{"compound": "ordered Zr₀.₅Ti₀.₅Ge", "space_group": "R3̄m", "system": "+1.6% uniaxial strain along [0001], other dimensions held", "method": "revTPSS", "remark": "doubtful", "Fermi-surface average of v_F [10⁵ m/s]": 3.802}
{"compound": "TiTaNi₄", "space_group": "F4̄3m", "method": "EAM (force field)", "wavenumber of the lowest-lying optical phonon at the Brillouin zone centre (negative if imaginary) [cm⁻¹]": 83.10}
{"compound": "Zn₃TlPAs₂", "space_group": "P6̄m2", "method": "PET-OMAD-S (machine-learned potential)", "remark": "without LO-TO splitting", "ω_max(Γ) [cm⁻¹]": 358}
{"compound": "In8Te2Se3S3", "space_group": "P3m1", "method": "revPBE+D3(BJ)", "enthalpy of formation [eV atom⁻¹]": -0.48}
{"compound": "ordered HfSn₀.₅Ge₀.₅O₄", "space_group": "Immm", "system": "at 5 GPa", "method": "PBEsol", "atomic volume [Å^3/atom]": 11.4}
{"compound": "beta-quartz silicon(IV) oxide", "system": "+0.75% shear strain between [1-100] and [11-20]", "method": "PBE+D3(BJ)", "effective mass of electrons [m_0]": 0.53, "observed": "SiO2 (amorphous): electron mass = 0.5 m_e (film, tunnelling effective mass, thermally grown thin oxide, Fowler-Nordheim tunnelling)"}
{"compound": "Hf₂NbC₃", "space_group": "P3̄m1", "method": "SevenNet-0 (machine-learned potential)", "C44 [GPa]": 182.3, "Poisson's ratio (Hill)": 0.272, "v_L (polycrystal) [km/s]": 6.451, "transverse sound velocity v_t of the polycrystalline aggregate [km/s]": 3.610, "Θ_D (elastic) [K]": 520.3}
{"compound": "ordered Ta₀.₅Nb₀.₅C", "space_group": "P6̄m2", "system": "at 20 GPa", "method": "PBE", "volumetric strain [%]": -6.848}
{"compound": "Al4Te2SeS", "space_group": "P3m1", "system": "+1.6% biaxial strain in the (0001) plane, other dimensions held", "method": "r²SCAN+D3(BJ)", "calculated lowest direct bandgap [eV]": 1.438}
{"compound": "wurtzite CdS", "space_group": "P63mc", "method": "PBEsol", "remark": "without LO-TO splitting", "ω_max(Γ) [cm⁻¹]": 296, "observed": "CdS (F-43m): highest zone-centre phonon = 246 cm⁻¹ (film, 4.1 nm, 100 K, in situ resonant Raman)"}
{"compound": "NiCu4", "space_group": "R-3m", "system": "-1.2% uniaxial strain along [0001]", "method": "MEAM (force field)", "atomic volume [Å^3/atom]": 11.5}
{"compound": "stannite copper manganese tin sulfide", "space_group": "I4̄2m", "system": "+1.5% biaxial strain in the (001) plane", "method": "r2SCAN", "net spin moment [Bohr magnetons per atom]": 0.62, "observed": "unstrained Cu2MnSnS4 (I-42m): saturation moment per atom = 0.5875 μB (in a saturating field, 1.4 K, vibrating-sample magnetometry)"}